How well do first-principles methods describe C5H9NO6P2S (P-1)?

Volume. Measurements give 9.87 Å³/atom (193 K, diffraction). Calculations give 9.56 Å³/atom with r2SCAN+rVV10.